YSi2 [P6/mmm], +2.4% uniaxial strain along [1-100] by HISS -> theoretical energy gap 0.00 eV; vs experimental value: unstrained YSi2 (phase not stated): band gap = 0 eV (metallic, no gap)
VC2 [#191], constrained to the VB2 lattice by HSE12s -> theoretical energy gap 0.00 eV
PrSF [#129] by HSE06 -> theoretical energy gap 2.14 eV; vs experimental value: optical gap = 2.6 eV (tetragonal, PbFCl type, diffuse reflectance)
pyrite-type platinum pernitride by TASK -> theoretical energy gap 1.51 eV
B1 zinc oxide by LDA -> theoretical energy gap 1.13 eV; vs experimental value: ZnO (P63mc): band gap = 3.2 eV (bulk)
Ca2Zn3S4Te [#160] by r2SCAN -> theoretical energy gap 0.73 eV
SnGe2 [#164], +1% equibiaxial strain in (0001), other strain components zero by rVV10 -> theoretical energy gap 0.00 eV
α-zirconium by HISS -> theoretical energy gap 0.00 eV; vs experimental value: band gap = 0 eV (a metal, no gap)
CaMnCr4Se8 [F-43m], +1% uniaxial strain along [111], other dimensions held by r2SCAN -> theoretical energy gap 0.87 eV
LiRhF4 [#65], uniaxial strain ε = +1.2% along [010] by HSE06 -> theoretical energy gap 3.68 eV
ordered W0.25Mo0.75S0.25Se1.75 [#156], external pressure of 6 GPa by LDA -> theoretical energy gap 0.37 eV
K2Ba2BiSb [#115], (100) in-plane biaxial strain of -1.5% by vdW-DF3-opt2 -> theoretical energy gap 0.83 eV
Ir5Al4Ge [#123], uniaxial strain ε = +2% along [110] by HSE06 -> theoretical energy gap 0.00 eV
magnesium hafnate [#148] by PBEsol -> theoretical energy gap 5.01 eV
Cd3PBrI2 [Pm], +1.5% uniaxial strain along [010] by DSH -> theoretical energy gap 2.90 eV
CaHgCl2 [#166], +2.25% shear, axes [0001] and [11-20] by r2SCAN+SOC -> theoretical energy gap 3.29 eV
TiRuRhAl [#99] by HSE06 -> theoretical energy gap 0.00 eV
ZrRhPdAg [#47] by HSE06 -> theoretical energy gap 0.00 eV
WSiO4 [#109], constrained to the RuWO4 lattice by HSE06 (remark: doubtful) -> theoretical energy gap 0.75 eV
tantalum nitride [#109], (001) in-plane biaxial strain of +0.8% by GLLB-SC -> theoretical energy gap 1.06 eV; vs experimental value: unstrained TaN (ε, hexagonal, P-62m): band gap = 0 eV (a metal, no gap)
Nb4B2SnSb [#187], constrained to the Nb4B2SnAs lattice by HSE06 -> theoretical energy gap 0.00 eV
Al2STe2 [#44] by HSE06 -> theoretical energy gap 3.28 eV
Y2LuAlO [#123], external pressure of 15 GPa by HSE06 -> theoretical energy gap 0.00 eV
ordered GaGeTe0.75S0.25 [#6] by LDA -> theoretical energy gap 0.26 eV
ZrPtCoAl [#216] by HISS (remark: not the ground state) -> theoretical energy gap 0.00 eV
ordered ZnS0.25Se0.75 [#156], -1.5% equibiaxial strain in (0001), other strain components zero by GW (G0W0@HSE06) -> theoretical energy gap 3.12 eV
B2PSb [#115], constrained to the B2PAs lattice by TM -> theoretical energy gap 0.30 eV
LaPtPdAu [#47] by HSE06 -> theoretical energy gap 0.00 eV
Mg3Zn3Te5Se [#8] by HSE06 -> theoretical energy gap 2.00 eV
AlSc2In [Pmmm] by PBEsol -> theoretical energy gap 0.00 eV
scandium oxybromide [#74] by DD-r2SCANH -> theoretical energy gap 6.04 eV
VBiO5 [C2/c] by DD-r2SCANH -> theoretical energy gap 2.97 eV